Simulation summary

| Compound | Symmetry | Case | Functional | Remark | Result | measured |
|---|---|---|---|---|---|---|
| MnPd$_{4}$Cu | P-1 | - | vdW-DF-cx | - | calculated band-gap energy 0.0 eV | - |
| BaCaTi2O6 | Amm2 | - | SevenNet-l3i5 (machine-learned potential) | - | mean atomic volume 13 Å³ per atom | - |
| UCoAl4 | P-62m | - | MACE-MPA-0 (machine-learned potential) | - | mean atomic volume 16 Å³ per atom | volume = 16.61 Å³/atom (293 K, diffraction) |
| Cd$_{2}$Pb$_{3}$Sn$_{3}$S$_{8}$ | Pmm2 | uniaxial [100] strain of +1% | HSE06 | - | calculated direct band gap 0.218 eV | - |
| Mg$_{2}$ZnHgSe$_{4}$ | Cm | - | PBEsol | - | mean atomic volume 26 Å³ per atom | - |
| Sc$_{2}$IrNi$_{2}$Pt | P-1 | - | PBEsol | - | electronic density of states near the Fermi level (within about 0.4 eV) 0.878 states/eV per atom; total energy with respect to the C2/m-ordered phase 0.156 meV atom⁻¹ | - |
| copper zinc silicon sulfide | Pmn2$_{1}$ | uniaxial [010] strain of +4.5% | r2SCAN0 | - | calculated direct band gap 3.717 eV | unstrained Cu2ZnSiS4 (wurtz-stannite, Pmn21): smallest direct gap = 3.39 eV (single crystal, E perpendicular to c, extrapolated to 0 K, piezoreflectance) |
| C3H20Cl2N2O5Pt | P-1 | at 2 GPa | MACE-MPA-0+D3(BJ) (machine-learned potential) | - | lowest optical phonon frequency at Γ (imaginary shown as negative) -91.43 cm^-1 | - |
| ZrTiPd$_{2}$ | P4/mmm | - | PBEsol | - | bulk modulus K 157 GPa | - |
| arsenic monosulfide | Fm-3m | - | HSE06+D3(BJ) | - | electronic density of states near the Fermi level (within about 0.2 eV) 0.549 states/eV per atom; average Fermi velocity 13.20 10⁵ m/s | - |
| Zr$_{2}$S$_{3}$ | C2/m | - | TM | - | electronic density of states near the Fermi level (within about 0.2 eV) 0.483 states/eV per atom | - |
| MgCu5S5Se | P3m1 | +1.5% biaxial strain in the (0001) plane | HSE06 | - | calculated band-gap energy 0.0 eV | - |
| La$_{4}$PdPS$_{2}$ | P2/m | - | HSE06 | - | enthalpy of formation -1.8 eV atom⁻¹ | - |
| LiYTi$_{2}$O$_{6}$ | R3 | - | PBEsol | doubtful | m$_{e}$* 2.48 m0 | - |
| C$_{5}$H$_{10}$F$_{6}$N$_{2}$O$_{4}$S$_{2}$ | P2$_{1}$/c | - | DD-RSH-CAM | - | calculated direct band gap 10.96 eV | - |
| Zn2SSe | P-4m2 | - | MACE-MPA-0 (machine-learned potential) | - | enthalpy of formation -0.8 eV atom⁻¹ | - |